{"formula": "zirconium tetraiodide (ZrI4)", "sg": "No. 15", "xc": "HISS", "computed largest eigenvalue gap in the neighborhood of the Fermi level [eV]": 2.939, "computed occupied-unoccupied gap [eV]": 2.939}
{"formula": "TiVO4", "sg": "No. 11", "case": "P_O defect (site 4 of 4), substituted fraction x = 1/16", "xc": "r2SCAN", "computed largest eigenvalue gap in the neighborhood of the Fermi level [eV]": 0.776, "computed occupied-unoccupied gap [eV]": 0.634}
{"formula": "Sn5O6", "sg": "No. 14", "xc": "HSE06", "computed largest eigenvalue gap in the neighborhood of the Fermi level [eV]": 2.145, "computed occupied-unoccupied gap [eV]": 2.145}
{"formula": "BeCdSSe", "sg": "No. 156", "xc": "HSE06", "computed largest eigenvalue gap in the neighborhood of the Fermi level [eV]": 2.044, "computed occupied-unoccupied gap [eV]": 2.044}
{"formula": "InGaAl4As6", "sg": "P3m1", "case": "neutral Ga vacancy, 48-atom cell", "xc": "r2SCAN", "remark": "doubtful: the moment doesn't fit the electron count, so bands are partly filled on this k-mesh", "computed largest eigenvalue gap in the neighborhood of the Fermi level [eV]": 0.992, "computed occupied-unoccupied gap [eV]": 0.000}
{"formula": "BaVO3Cl", "sg": "No. 62", "case": "Se_Cl defect, substituted fraction x = 1/8", "xc": "DSH", "computed largest eigenvalue gap in the neighborhood of the Fermi level [eV]": 2.983, "computed occupied-unoccupied gap [eV]": 2.983, "net μ_spin per cell [Bohr magnetons]": 1, "maximum spin magnetic moment on a single atom [Bohr magnetons]": 0.728}
{"formula": "ordered Mg0.25Hg0.5Zn0.25Te", "sg": "No. 156", "case": "Ag_Zn defect, substituted fraction x = 1/4", "xc": "HSE06", "computed largest eigenvalue gap in the neighborhood of the Fermi level [eV]": 0.818, "computed occupied-unoccupied gap [eV]": 0.000}
{"formula": "LiZn2GaS4", "sg": "I-42m", "case": "Cd substituting for Zn, 1 in 8", "xc": "HSE06", "computed largest eigenvalue gap in the neighborhood of the Fermi level [eV]": 3.639, "computed occupied-unoccupied gap [eV]": 3.639}
{"formula": "Tl2TiFCl4", "sg": "No. 123", "case": "Se_Cl defect, substituted fraction x = 1/16", "xc": "PBE0-1/3", "computed largest eigenvalue gap in the neighborhood of the Fermi level [eV]": 3.565, "computed occupied-unoccupied gap [eV]": 3.565, "net μ_spin per cell [Bohr magnetons]": 3, "maximum spin magnetic moment on a single atom [Bohr magnetons]": 0.766}
{"formula": "cubic indium(III) oxide", "case": "Pt_In defect (site 1 of 2), substituted fraction x = 1/16", "experiment": "undoped In2O3 (Ia-3): band gap = 2.7 eV (300 K, indirect)", "xc": "WC", "computed largest eigenvalue gap in the neighborhood of the Fermi level [eV]": 0.596, "computed occupied-unoccupied gap [eV]": 0.000}
{"formula": "WSTe", "case": "Sb substituting for Te in a sheet, 1 in 12", "xc": "HSE06", "remark": "doubtful: the cells may be in different spin or electronic states, so their differences needn't come from the stated change", "computed largest eigenvalue gap in the neighborhood of the Fermi level [eV]": 1.323, "computed occupied-unoccupied gap [eV]": 0.000}
{"formula": "NaAg3HfS4", "sg": "No. 215", "case": "Ca_Na defect, substituted fraction x = 1/4", "xc": "r2SCAN", "computed largest eigenvalue gap in the neighborhood of the Fermi level [eV]": 1.680, "computed occupied-unoccupied gap [eV]": 0.000}
{"formula": "Mg3HgTe4", "sg": "P-43m", "case": "In substituting for Hg, 1 in 4", "xc": "SOGGA11", "computed largest eigenvalue gap in the neighborhood of the Fermi level [eV]": 1.552, "computed occupied-unoccupied gap [eV]": 0.000}
{"formula": "ordered Mg0.5Cd0.5S0.75Te0.25", "sg": "No. 160", "case": "v_Cd⁰ defect (site 1 of 2), simulation box of 32 atoms", "xc": "HSE06", "remark": "doubtful: the moment doesn't fit the electron count, so bands are partly filled on this k-mesh", "computed largest eigenvalue gap in the neighborhood of the Fermi level [eV]": 2.058, "computed occupied-unoccupied gap [eV]": 0.000, "net μ_spin per cell [Bohr magnetons]": 1, "maximum spin magnetic moment on a single atom [Bohr magnetons]": 0.174}
{"formula": "ordered In0.5Ga0.5Se", "sg": "No. 156", "case": "v_Se⁰ defect (site 4 of 4), simulation box of 32 atoms", "xc": "rev-vdW-DF2", "computed largest eigenvalue gap in the neighborhood of the Fermi level [eV]": 0.371, "computed occupied-unoccupied gap [eV]": 0.371}
{"formula": "K2MgGeS4", "sg": "No. 5", "xc": "DD-r²SCANH", "computed largest eigenvalue gap in the neighborhood of the Fermi level [eV]": 5.145, "computed occupied-unoccupied gap [eV]": 5.145}
{"formula": "FrRb3Se2", "sg": "P-4m2", "xc": "HSE12", "computed largest eigenvalue gap in the neighborhood of the Fermi level [eV]": 2.630, "computed occupied-unoccupied gap [eV]": 2.630}
{"formula": "beta-gallium(III) oxide", "sg": "No. 12", "experiment": "band gap = 4.85 eV (β)", "xc": "HSE06", "computed largest eigenvalue gap in the neighborhood of the Fermi level [eV]": 4.201, "computed occupied-unoccupied gap [eV]": 4.201}
{"formula": "platinum(IV) sulfide (PtS2)", "case": "Pt_S⁰ defect in a sheet, simulation box of 36 atoms", "xc": "HSE12", "computed largest eigenvalue gap in the neighborhood of the Fermi level [eV]": 2.738, "computed occupied-unoccupied gap [eV]": 2.738}
{"formula": "ilmenite-type LN", "sg": "No. 148", "case": "Se_Nb defect, substituted fraction x = 1/8", "experiment": "undoped LiNbO3 (R3c): optical gap = 3.68 eV (direct, stoichiometric composition)", "xc": "evGW0@r²SCAN", "computed largest eigenvalue gap in the neighborhood of the Fermi level [eV]": 2.561, "computed occupied-unoccupied gap [eV]": 2.206}
{"formula": "Al7As4Sb3", "sg": "No. 44", "experiment": "Al7As4Sb3 (alloy, F-43m): band gap = 1.64 eV (film, photocurrent spectrum)", "xc": "PBEsol", "computed largest eigenvalue gap in the neighborhood of the Fermi level [eV]": 0.723, "computed occupied-unoccupied gap [eV]": 0.723}
{"formula": "selenium (Se)", "sg": "No. 152", "case": "Be_Se defect, 3.7% Be doping", "experiment": "undoped Se (hexagonal, P3121): band gap = 1.74 eV (300 K, direct)", "xc": "TASK", "remark": "doubtful", "computed largest eigenvalue gap in the neighborhood of the Fermi level [eV]": 0.996, "computed occupied-unoccupied gap [eV]": 0.996}
{"formula": "In6GaPAs6", "sg": "P1", "xc": "r²SCAN50", "computed largest eigenvalue gap in the neighborhood of the Fermi level [eV]": 2.368, "computed occupied-unoccupied gap [eV]": 2.368}
{"formula": "InGa3Al2As6", "sg": "No. 1", "xc": "AM05", "computed largest eigenvalue gap in the neighborhood of the Fermi level [eV]": 0.519, "computed occupied-unoccupied gap [eV]": 0.519}